At the MACE-MPA-0 (machine-learned potential) level, NaCl-type VH shows a volume of 7.9 Å^3/atom. According to PET-MAD-S 1.6 (machine-learned potential), rhombohedral Sr$_2$NBr in R$\bar{3}$m has a volume of 24.6 Å^3/atom. In the lab, it shows a volume of 24.37 Å³/atom (diffraction).